SrZn2(AsO4)2 (P21/c): calculated and measured properties

Volume
- calculated, HSE06: 15.18 Å³/atom
- calculated, r2SCAN: 14.95 Å³/atom
- expt.: 14.89 Å³/atom (diffraction)